[r2SCAN meta-GGA] Ga₅Al₅Sb₈As₂ (101̄) in P2: E_surf = 0.84 J/m2
[r2SCAN meta-GGA] lithium carbodiimide (404̄1) in R3̄ (remark: perhaps lowered by a distortion): E_surf = 0.42 J/m2
[HSE06 hybrid DFT] MgGeN2 in I-42d: theoretical minimum direct band gap = 4.00 eV, bandgap calculated with spin–orbit coupling (SOC) = 4.00 eV; vs measured: MgGeN2 (Pna21): band gap = 4.28 eV (film, optical transmittance)
[r2SCAN meta-GGA] Co₄Ni₄Pd in I4/mmm: average volume per atom = 11.2 Å³/atom
[r2SCAN meta-GGA] BaAu2O2 in I41/amd: average O 1s screening shift = 0.72 eV
[r2SCAN meta-GGA] RbRu2O6 in Fd-3m: ρ = 4.98 g cm⁻³, energy above the convex hull of competing phases = 23 meV/atom, cohesive energy of the solid = 4.57 eV/atom, density of states at the Fermi energy = 0.33 per eV per atom
[r2SCAN meta-GGA] Sr₃V₂MoO₉ in P4/mmm: width of the transparency window above the lowest plasmon = 1.06 eV, width of the energy window where the principal components of Re ε differ in sign = 0.66 eV, C*ab = 24, CIELAB lightness = 44, CIELAB red–green component = 21, yellowness (b*) = 10
[r²SCAN+U] BaNi₂F₆ in P3̄1m: formation energy from the elements = -2.93 eV/atom